Simulation summary

vdW-DF2 gives Ba2 Bi1 O6 Sb1 [No. 12] a volume of 17.0 Å³ per atom. Experiment gives it a volume of 15.54 Å³/atom (diffraction).

PET-OMat-S (machine-learned potential) predicts that wurtzite zinc sulphide has a volume of 20.2 Å³ per atom. Experimentally, it has a volume of 19.81 Å³/atom (diffraction).